Within DFT (r2SCAN), tetragonal YTiNbIr2 in #119 is found to have a lattice constant a of 4.347 Å, a lattice parameter c of 10.49 Å, a crystallographic density Dx of 10.29 g/cm^3 and a mean nearest-neighbour (NN) spacing of 2.710 Å. MnIr3O8 in R-3m (+1% uniaxial strain along [11-20]) was studied in rev-vdW-DF2+SOC, where its total magnetic moment per atom equals 0.2 μB per atom. monoclinic Co7NiGe4 in #12 was studied in optPBE-vdW, where its DOS within ~0.4 eV of EF equals 1.117 states/eV per atom, its spin polarization ratio near the Fermi energy equals -21.11 % and its largest local magnetic moment (spin contribution) equals 0.938 μB. Within optB88-vdW, Ni5Au2Sn in I4/mmm is found to have a DOS within ~0.2 eV of EF of 0.892 states/eV per atom. Within MACE-MPA-0 (machine-learned potential), monoclinic ScTa5 in #12 is found to have a ΔEf of 0.1 eV/atom. tetragonal TiPd6Bi in #123 was studied in DFT (LDA), where its DOS within ~0.2 eV of EF equals 0.516 states/eV per atom. tetragonal ordered Mg0.4Hg0.6Te in #119 (-0.8% biaxial strain in the (001) plane) was studied in DFT (r2SCAN), where its effective mass of electrons equals 0.07 m0. Within DFT (r2SCAN), monoclinic Ga2Al3AsSb4 in #8 (+2% uniaxial strain along [010], other dimensions held) is found to have a mh* (harmonic average over directions) of 0.172 m0, a strain energy per atom of 3.591 meV/atom and a σ (uniaxial, tension positive) of 2.065 GPa. Within hybrid DFT (HSE06), tetragonal Ba2AgAuTe2F2 in #115 is found to have a crystallographic density Dx of 7.302 g/cm^3, a mean nearest-neighbour (NN) spacing of 2.779 Å, a lattice constant a of 4.547 Å, a lattice parameter c of 9.598 Å and a mean distance d_avg of the 4 nearest atoms from the Au site of 2.876 Å. HgF in I4/mmm was studied in r2SCAN+D3(BJ), where its effective mass of electrons equals 0.38 m0. Within hybrid DFT (HSE06), orthorhombic B2Al2AsSb3 in #42 is found to have a calculated energy gap of 0.4 eV. orthorhombic AgCu3 in #59 (on the lattice of AgAl3) was studied in DFT (r2SCAN), where its mean nearest-neighbour (NN) spacing equals 2.558 Å and its mean distance d_avg of the 12 nearest atoms from the Cu site equals 2.789 Å. rhombohedral CSi5 in #155 was studied in DFT (r2SCAN), where its compression modulus equals 108 GPa. tetragonal Cu3Sn in #139 was studied in PET-MAD-S 1.6 (machine-learned potential), where its cell volume per atom equals 14 Å³/atom. In experiments on Cu3Sn (Cmcm), the volume is 14.29 Å³/atom (293 K, diffraction). tetragonal Ba2OsP2 in #139 (at 2 GPa) was studied in DFT-PBEsol, where its total magnetic moment per atom equals 0.0 μB per atom. rock-salt uranium monoantimonide was studied in PBEsol+SOC, where its total magnetic moment per atom equals 1.1 μB per atom. La3Te4 in I-43d (-1% uniaxial strain along [110]) was studied in hybrid DFT (HSE06), where its calculated energy gap equals 0.0 eV. triclinic C12H14N4O6Hg in #2 (on the lattice of C12H14N4O6Zn) was studied in DFT (r2SCAN), where its effective mass of electrons equals 1.78 m0. Within DFT (LDA), tetragonal RuRhCo2Al4 in #139 (+1.5% biaxial strain in the (001) plane) is found to have a DOS within ~0.2 eV of EF of 0.311 states/eV per atom. Within mBJ, orthorhombic calcium dioxide in #33 is found to have a calculated direct band gap of 5.995 eV. Within rev-vdW-DF2, monoclinic GeSSe in #3 (remark: doubtful: it relaxed to a cell whose proportions differ from the given one's by over 8%) is found to have a lowest zone-center optical phonon frequency (negative if imaginary) of 68.08 cm^-1. trigonal Ti2TaS2Se4 in #156 (on the lattice of Ti2VS2Se4) was studied in OFR2, where its DOS within ~0.2 eV of EF equals 0.354 states/eV per atom. Within PET-OMAD-S (machine-learned potential), tetragonal Al4BSb5 in #119 is found to have a second-order elastic constant C44 of 39.24 GPa, a ν (Hill average) of 0.267, a Vickers hardness (empirical model) of 4.664 GPa, a polycrystalline longitudinal sound velocity of 4.630 km/s, a vt (polycrystal) of 2.610 km/s and an elastic Debye temperature θD of 289.4 K. Ta2TiSi2C5 in P3m1 (P3m1 order with 10% unlike pairs) was studied in OFR2, where its DOS within ~0.4 eV of EF equals 0.262 states/eV per atom. hexagonal lanthanum yttriate in #187 (+0.8% biaxial strain in the (0001) plane) was studied in hybrid DFT (HSE06), where its cell volume per atom equals 21 Å³/atom. Within DFT (r2SCAN), orthorhombic Mg3Pt3Zn2 in #71 is found to have a lattice constant a of 3.633 Å, a b of 4.059 Å, a lattice parameter c of 16.47 Å, a crystallographic density Dx of 10.79 g/cm^3 and a mean nearest-neighbour (NN) spacing of 2.686 Å. Within SevenNet-0+D3(BJ) (machine-learned potential), orthorhombic InAl2As3 in #44 is found to have a compression modulus of 63 GPa. Within BLYP, orthorhombic Ti3HfC3 in #63 (remark: doubtful: it includes the strain energy of another functional's geometry) is found to have a ΔEf of -0.9 eV/atom. Within DFT (r2SCAN), cubic Rh7Al in #225 is found to have a ΔEf of -0.3 eV/atom. orthorhombic TaWCo6 in #25 (+2% biaxial strain in the (001) plane) was studied in DFT (r2SCAN), where its total magnetic moment per atom equals 0.5 μB per atom. Within PBEsol+U, hexagonal CaMg6Lu in #187 is found to have a lowest zone-center optical phonon frequency (negative if imaginary) of 60.68 cm^-1. Within hybrid DFT (HSE06), tetragonal Mg6SnAl in #123 (+0.5% biaxial strain in the (100) plane) is found to have a DOS within ~0.2 eV of EF of 0.347 states/eV per atom.